Computed values

We ran GGA-PBEsol on B1 HfC (remark: doubtful) and found that its a is 4.605 Å and its mean nearest-neighbour distance is 2.303 Å. In the lab, it shows a = 4.644 Å.
When AlInPAs(11-20) surface (P3m1) (thickness t = 10.3 Å) is calculated with GGA-PBE, the mean nearest-neighbour distance is 2.455 Å, the film thickness (nucleus to nucleus) is 9.084 Å and the minimum interatomic distance is 2.336 Å.
When a freestanding sheet of AlOCl (Pmmn) (1 monolayer) is calculated with HSE06@PBE, the theoretical energy gap is 7.4 eV.
When the (11-20) surface of PdPtF6 (R-3) (7.9 Å film) is calculated with GGA-PBE, the VBM depth below vacuum is 7.8 eV.
We ran GGA-PBEsol on Sn4Pb4S4Te3Se (R3m) and found that its density ρ is 7.121 g/cm^3, its mean nearest-neighbour distance is 2.928 Å, its a is 8.545 Å, its unit-cell edge length c is 20.95 Å, its average distance d_avg from Se to the 6 nearest atoms is 3.074 Å and its average distance d_avg from Te to the 6 nearest atoms is 3.136 Å.
We ran GGA-PBEsol on niobium incorporated on the tungsten sublattice (NbW) in MoWTaN3 (R3) (doped at 1 in 4, biaxially strained by +0.75% in the (0001) plane) (remark: doubtful: it includes the strain energy of another functional's geometry) and found that its substitution energy E_sub is -2.3 eV.
We ran PET-OMAD-S+D3(BJ) (machine-learned potential) on arsenic incorporated on the selenium sublattice (AsSe) in W4S7Se (P3m1) (site fraction 1/4) and found that its substitution energy E_sub is 1.0 eV.
We ran GGA-PBE on GaScN2 (P4/mmm) and found that its VRH shear modulus G is 130.5 GPa, its Young's modulus (Voigt–Reuss–Hill average) is 318.9 GPa, its elastic modulus C11 is 399.0 GPa, its elastic modulus C12 is 54.55 GPa, its elastic modulus C13 is 125.6 GPa and its elastic modulus C33 is 308.0 GPa.
When a (110)-oriented surface of TiO2(B) (C2/m) (thickness t = 10.6 Å) is calculated with r²SCAN, the surface energy is 0.8 J m-2. When TiO2 (rutile, P42/mnm) is measured, the mean surface energy is 2.2 J/m² (calorimetry).
When the (101) surface of BaCr2As2 (I4/mmm) (11.5 Å film) is calculated with GGA-PBEsol (remark: not the ground state), the net spin moment is 1.0 μ_B/atom.
We ran GGA-PBE on a freestanding sheet of Mo4Te7Se (remark: doubtful) and found that its VBM depth below vacuum is 5.0 eV.
We ran GGA-PBE on Mo3Ge2Si4(001) surface (C2/m) (thickness t = 6.2 Å) and found that its electron work function is 4.5 eV.
We ran revPBE+D3(BJ) on the (11-20) surface of Cu2GaAlO4 (P-3m1) (7.4 Å film) and found that its CBM depth below vacuum is 3.7 eV.
We ran GGA-PBEsol on NbTaN (P4/nmm) (remark: without LO-TO splitting) and found that its top zone-centre optical mode is 593 cm^-1.
We ran PBE0@PBE on Zn8CdMgSe10 (Pm) and found that its theoretical energy gap is 3.0 eV.
When BaSrTiRuO6 (P4mm) is calculated with MACE-MPA-0 (machine-learned potential), the average volume per atom is 13 Å^3/atom.